Computed values

## AlPS3Se [P1, No. 1], +0.8% biaxial strain in the (001) plane
PET-OMat-S+D3(BJ) (machine-learned potential) results
volume: 23 Å3/atom

## ZnCdMgS3 [R3m, No. 160]
SevenNet-l3i5+D3(BJ) (machine-learned potential) results
lowest zone-center optical phonon frequency (negative if imaginary): 41.77 1/cm

## ZnMgGe2As4 [I-4, No. 82]
PET-OMat-S (machine-learned potential) results
lowest zone-center optical phonon frequency (negative if imaginary): 67.10 1/cm

## cubic AlN [F-43m, No. 216], +2% biaxial strain in the (001) plane
HSE03 results
calculated direct gap Eg,dir: 5.052 eV
experimental value: AlN (F-43m): smallest direct gap = 5.93 eV (film, spectroscopic ellipsometry)

## AuAgBeGeS4 [I-4, No. 82]
DFT (LDA) results
remark: doubtful: the gap is so narrow that the bands may be inverted
mh* (harmonic average over directions): 0.172 m_e

## Sn2CaS3 [P-3m1, No. 164]
r2SCAN+SOC results
mh* (harmonic average over directions): 0.200 m_e

## Rb2TeO3 [P321, No. 150], -0.75% biaxial strain in the (0001) plane
hybrid DFT (HSE06) results
lattice constant a: 6.516 Å
unit-cell parameter c: 7.629 Å
density: 4.102 g/cm^3
average nearest-neighbour interatomic distance: 2.209 Å
shortest center-to-vertex distance in the Rb coordination polyhedron: 2.845 Å
distance from Rb to its farthest first-shell neighbor: 3.234 Å

## NaK3N4I2 [Cm, No. 8]
DFT (r2SCAN) results
lowest zone-center optical phonon frequency (negative if imaginary): 34.69 1/cm

## Y3PS2 [P-3m1, No. 164]
DFT (PBEsol) results
bulk resistivity at room temperature: 18 uOhm cm

## WMoB [Cmcm, No. 63]
DFT (r2SCAN) results
calculated band gap Eg: 0.0 eV

## Al3As2P [Imm2]
MACE-MPA-0+D3(BJ) (machine-learned potential) results
lowest zone-center optical phonon frequency (negative if imaginary): 99.76 1/cm

## AlHfSe [P4/nmm, No. 129]
optPBE-vdW results
remark: without LO-TO splitting
highest Γ-point phonon frequency: 376 1/cm

## PbZnAs2 [I-42d, No. 122]
PET-OMat-S (machine-learned potential) results
remark: metallic, and in good metals electrons carry most of the heat; the lattice part leaves out scattering by electrons, so may be too high
lowest zone-center optical phonon frequency (negative if imaginary): 46.77 1/cm
average κL at 300 K: 6.058 W m-1 K-1
lattice thermal conductivity κ⊥ (normal to c) at 300 K: 6.128 W m-1 K-1
lattice thermal conductivity in the c direction at 300 K: 5.920 W m-1 K-1
mean phonon thermal conductivity κph at 300 K, excluding phonon-isotope scattering: 6.091 W m-1 K-1

## LiAsN2 [I-42d]
DFT (PBEsol) results
bulk modulus B0: 107 GPa

## Al2RbKSi2 [P4mm, No. 99]
mBEEF results
ΔEf: -0.1 eV atom⁻¹

## beta-Ga2O3 [C2/m]
PET-OMat-S (machine-learned potential) results
volume: 11 Å3/atom
experimental value: volume = 10.44 Å³/atom (273 K, diffraction)

## IrLaCa [I4mm, No. 107], on the lattice of CaLaNi
hybrid DFT (HSE06) results
remark: doubtful
average DOS within approximately ±0.2 eV of the Fermi level: 0.575 states/eV per atom
average electron speed at the Fermi level: 2.207 10⁵ m/s

## Mg2Cd2SeTe3 [Pmm2, No. 25]
TASK results
me*: 0.22 m_e

## GaNi2Ti3 [P4/mmm, No. 123]
DFT (r2SCAN) results
lowest zone-center optical phonon frequency (negative if imaginary): 88.40 1/cm

## Al3PtRu2 [Cmmm, No. 65]
hybrid DFT (HSE06) results
θD from elastic constants: 504.3 K

## Ga2Na2OSe3 [C2, No. 5], -0.5% uniaxial strain along [010]
DFT (r2SCAN) results
ε(0): 10

## V2HfTaN4 [Pmm2, No. 25], on the lattice of TaNbV2N4
hybrid DFT (HSE06) results
average DOS within approximately ±0.2 eV of the Fermi level: 0.363 states/eV per atom

## ZnMg2N2 [C2/m, No. 12]
r2SCAN+D3(BJ) results
ΔEf: -0.6 eV atom⁻¹

## Zr2PS2 [C2/m, No. 12]
optPBE-vdW results
average DOS within approximately ±0.4 eV of the Fermi level: 0.346 states/eV per atom